DFT results

A sheet of GaSbTe3 was studied in SevenNet-l3i5 (machine-learned potential), where its formation energy equals -0.15 eV/atom. Within DFT (PBE), zircon-type LuO4V (I4_1/amd) (under uniaxial strain of +4.5% in the [001] direction) is found to have a mean electron effective mass of 1.19 m_e. Pt2NiSi6 (Immm) was studied in SevenNet-l3i5 (machine-learned potential), where its shear modulus (Hill average) equals 18.76 GPa and its Young's modulus (Hill average) equals 54.12 GPa. Within DFT (PBEsol), intermetallic Fe2Pt3PdNi2 (Pmm2) is found to have a formation energy of -0.14 eV/atom. the tantalum molybdenum nitride TaMo3N2 (C2/m) was studied in PET-OMat-S (machine-learned potential), where its bulk modulus equals 270 GPa. Within DFT (PBEsol), the yttrium scandium indium nitride Y2ScInN4 (R3m) (biaxial ε∥ = -4.5%, (0001) plane) is found to have a lattice constant a of 3.201 Å, a lattice constant c of 33.06 Å, a density of 6.683 g/cm³, a mean distance to the nearest neighbour of 2.285 Å, a shortest distance from In to its first shell of neighbours of 2.288 Å and a longest distance from In to its first shell of neighbours of 2.311 Å. Within r²SCAN+rVV10, ordered LiCl0.8Br0.2 (I4/mmm) (at p = 16 GPa) is found to have a volume of 13.2 Å³/atom. Mo3VS2Te6 (Pmm2) (+1.5% biaxial strain in the (010) plane) was studied in DFT-LDA, where its computed band gap equals 0.00 eV. Within vdW-DF, the titanium rhenium sulfide TiReS4 (P-6m2) is found to have a formation energy of -1.02 eV/atom. Within SevenNet-0 (machine-learned potential), NbMoIr6 (P-6m2) is found to have a volume of 15.0 Å³/atom. SSeV (P-6m2) (biaxial ε∥ = +1%, (0001) plane) was studied in PBE+D3(BJ), where its strain normal to the (0001) plane equals -0.438 %. the hafnium titanium vanadium oxide Hf2TiVO8 (P2) was studied in WC, where its net magnetic moment equals 0.08 μB/atom. Within BLYP, the mercury bismuth oxide HgBiO2 (P6_3/mmc) (at p = 6 GPa) is found to have a volume of 19.0 Å³/atom. AlIn3N8Sc2Y2 (P2) was studied in B3LYP, where its computed smallest direct gap equals 2.523 eV. Sn2GeSiO8 (Pm) was studied in DFT-LDA (remark: doubtful: it includes the strain energy of another functional's geometry), where its formation energy equals -2.20 eV/atom. rocksalt NZr (Fm-3m) (+3% strain along the [001] axis, no transverse cell relaxation) was studied in DFT (PBEsol), where its density of states at the Fermi level equals 0.342 states/eV per atom, its mean Fermi velocity equals 9.904 10⁵ m/s, its energy relative to the unstrained cell equals 16.75 meV/atom and its uniaxial stress, positive in tension equals 14.66 GPa. the iron cobalt boride FeCoB (Cm) (under uniaxial strain of -1.6% in the [010] direction) was studied in PET-OMat-S (machine-learned potential), where its volume equals 8.8 Å³/atom. Within DFT (PBEsol), CGe2Si3 (P3m1) is found to have a lattice constant a of 3.632 Å, a lattice constant c of 9.083 Å, a density of 3.865 g/cm³ and a mean distance to the nearest neighbour of 2.145 Å. ordered Sn0.2Si0.3Ge0.5 (R3m) was studied in DFT (PBE), where its formation energy equals 0.09 eV/atom. Br2ClTl3 (P-6m2) was studied in MACE-MPA-0 (machine-learned potential), where its volume equals 37.6 Å³/atom. Within MS2, an atomically thin sheet of ordered Sn0.5Ge0.5O (remark: doubtful: it includes the strain energy of another functional's geometry) is found to have a formation energy of -1.13 eV/atom. Within r²SCAN+D3(BJ), Re4Se3Te5 (Pm) is found to have a formation energy of -0.08 eV/atom. ordered TiSi0.5Ge0.5 (Pmma) was studied in r2SCAN meta-GGA, where its computed band gap equals 0.00 eV. Within WC, hexagonal AlO3Y (at p = 4 GPa) is found to have a computed band gap of 3.72 eV. Within PET-MAD-S 1.6 (machine-learned potential), SnCdS2 (P4/mmm) is found to have a lowest optical phonon at the zone centre (negative if imaginary) of -72.97 cm⁻¹. AlB5N3P3 (Amm2) (at p = 6 GPa) was studied in WC (remark: doubtful), where its density of states within about 0.4 eV of the Fermi level equals 0.126 states/eV per atom. intermetallic Co5Pd2 (C2/m) (biaxial ε∥ = +1.5%, (100) plane) was studied in DFT (PBEsol), where its volume equals 11.9 Å³/atom. the lithium manganese vanadium fluoride Li2MnVF7 (Imma) was studied in PBE+U, where its largest spin moment on one atom equals 4.670 μB. Within DFT (PBE), δ′-NNb is found to have a volume of 10.9 Å³/atom. In experiments on NNb (P63/mmc), the volume is 10.55 Å³/atom (diffraction). Within PET-OMat-S (machine-learned potential), HfPd4Se5Te5 (P3m1) (remark: doubtful: it includes the strain energy of another functional's geometry) is found to have a formation energy of -0.39 eV/atom. Within PET-OMat-S (machine-learned potential), the indium nitride InN (F-43m) (+2% strain along the [111] axis, no transverse cell relaxation) (remark: without LO-TO splitting) is found to have a highest zone-center phonon frequency of 423 cm-1. Measurements on InN (F-43m) find a highest zone-centre phonon of 457 cm⁻¹ (film, Raman scattering). ilmenite-type MnO3Sn (R-3) was studied in PBE0, where its net magnetic moment equals 0.00 μB/atom.